Calculated properties

formula  symmetry  system  method  remark  ΔEf [eV per atom]  observed
Nb2SnC MAX phase  P63/mmc  -  GGA-PBE  -  -0.50  -
InGa5Al2P8  Cm  -  GGA-PBE  -  -0.43  -
Ge3Ti5C5Sn3  P3m1, trigonal  -  rev-vdW-DF2  -  0.28  -
1T-FeCl2  P-3m1  started as C2/m  PET-OMat-S (machine-learned potential)  doubtful: it includes the strain energy of another functional's geometry  -0.88  FeCl2 (R-3m): formation enthalpy -1.181 eV/atom (298 K, review of thermochemical data)
Ba2OCl2  Cmmm  -  GGA-PBE  -  -2.46  -
As2GaAlN4  P3m1, trigonal  -  r²SCAN  -  -0.03  -
AlGaSb2  P3m1  -  SCAN  -  -0.17  -
ZnMg4O5  R-3m, rhombohedral  -  GGA-PBEsol  -  -2.54  -
pyrite-type osmium diselenide  -  -  GGA-PBE  doubtful: it includes the strain energy of another functional's geometry  -0.17  formation enthalpy -120.1 kJ/mol (298.15 K)
LaB3O6 (lanthanum metaborate)  C2, monoclinic  -  GGA-PBEsol  doubtful: it includes the strain energy of another functional's geometry  -2.78  -
MoW2TaS8  Pmm2, orthorhombic  -  DFT-LDA  doubtful: it includes the strain energy of another functional's geometry  -1.09  -
GaSrGeH  P3m1, trigonal  -  GGA-PBEsol  -  -0.53  -
WHfO5  Pmn2_1, orthorhombic  -  DFT-LDA  -  -2.99  -
LiYCr3O8  P3m1  -  PBE+U  -  -2.47  -
MgZn2S3  Imm2  -  DFT-LDA  -  -1.09  -
K3NaCrCl6  R-3m  -  GGA-PBEsol  -  -1.63  -